CaZn2Ga (Pnma, #62) by r2SCAN -> volume per atom 19 A^3/atom
Ruddlesden-Popper Ba3Zr2S7 (I4/mmm, #139), (001) surface by r2SCAN -> ionization potential 4.6 eV
FePt8 (I4/mmm, #139), (301) surface by r2SCAN -> work function φ 5.5 eV
LiMg24Ni7O32 (P4/mmm, #123) by r2SCAN -> enthalpy of formation -2.6 eV/atom
TiNb7 (I4/mmm, #139), (116) surface by LDA -> surface formation energy 2.5 J m⁻²
Ni5B2 (C2/c, #15), S in an interstitial position (S_i) by r2SCAN -> relaxation volume Ω_rel of an interstitial sulfur atom 14.1 Å³, net spin moment change of the simulation cell after inserting one sulfur atom 0.00 Bohr magnetons
yttrium pyrogermanate (P21/c, #14), (10-2) surface by r2SCAN -> surface formation energy 0.9 J m⁻²
La9Al3N2 (P4/mmm) by r2SCAN -> ρ 5.78 g cm⁻³, energy above the convex hull of competing phases 22 meV atom⁻¹, cohesive energy of the solid 4.66 eV/atom, total DOS at the Fermi energy 0.70 per eV per atom
Hf3SnC (Cmcm, #63) by r2SCAN -> enthalpy of formation -0.7 eV/atom
TbFe4Al8 (I4/mmm, #139) by r2SCAN -> rigidity modulus 89 GPa, Young's modulus (Y) 214 GPa
Cu2MgGeSe4 (I-42m, #121) by r2SCAN -> volume per atom 23 A^3/atom
Ba6La2Fe4O15 (Cc, #9) by r2SCAN+U (remark: the magnetic order is undecided) -> net magnetic moment μ 0.4 μB per atom
Rh18Zn11B8 (P4/mbm, #127) by r2SCAN (remark: +2.08 eV on another face) -> r2SCAN-calculated ΔΔE_ads(H − S) 1.23 eV
Y3U2O10 (C2/m, #12) by r2SCAN+U (remark: the magnetic order is undecided) -> largest site-resolved magnetic moment 0.53 Bohr magnetons, volume magnetization μ0M 0.06 T, energy gain of the FM state over the most stable alternative spin configuration 0.0 meV per magnetic atom
La2ZnIrO6 (P21/c, #14) by r2SCAN (remark: the magnetic order is undecided) -> net magnetic moment μ 0.1 μB per atom
Zr3O2 (R-3m, #166) by r2SCAN+rVV10 -> enthalpy of formation -2.2 eV/atom
Sr8Cu3In4N5 (Immm, #71) by r2SCAN+rVV10 -> K0 56 GPa
CdBe2S3 (Fdd2, #43) by G0W0 from r2SCAN (with r2SCAN's spin-orbit coupling added) -> computed G0W0+SOC direct band gap 4.56 eV, computed G₀W₀+SOC gap difference Eg(direct) − Eg(fundamental) 0.00 eV
ordered Cd0.25Zn0.75Te (P-43m, #215), B in an interstitial position (B_i) by r2SCAN+rVV10 -> relaxation volume Ω_rel of an interstitial boron atom 9.9 Å³, net spin moment change of the simulation cell after inserting one boron atom 1 Bohr magnetons
RbGd2CuTe4 (Cmcm, #63), (131) surface by r2SCAN+rVV10 -> surface formation energy 0.5 J m⁻²
Pt5HgP (P4/mmm, #123), (001) surface by the study of adsorption in the RPA (on RPBE's orbitals and structures) -> RPA energy of H at the top site relative to its most stable non-top site 0.04 eV
GdNiGe3 (Cmmm, #65) by r2SCAN -> rigidity modulus 70 GPa, Young's modulus (Y) 173 GPa
Ca15Ti16O48 (Pm, #6), spin-paired calculation by r2SCAN -> volume per atom 11 A^3/atom
Ni3Sb (Pmmn, #59) by r2SCAN -> volume per atom 13 A^3/atom; vs observed: volume = 13.02 Å³/atom (diffraction)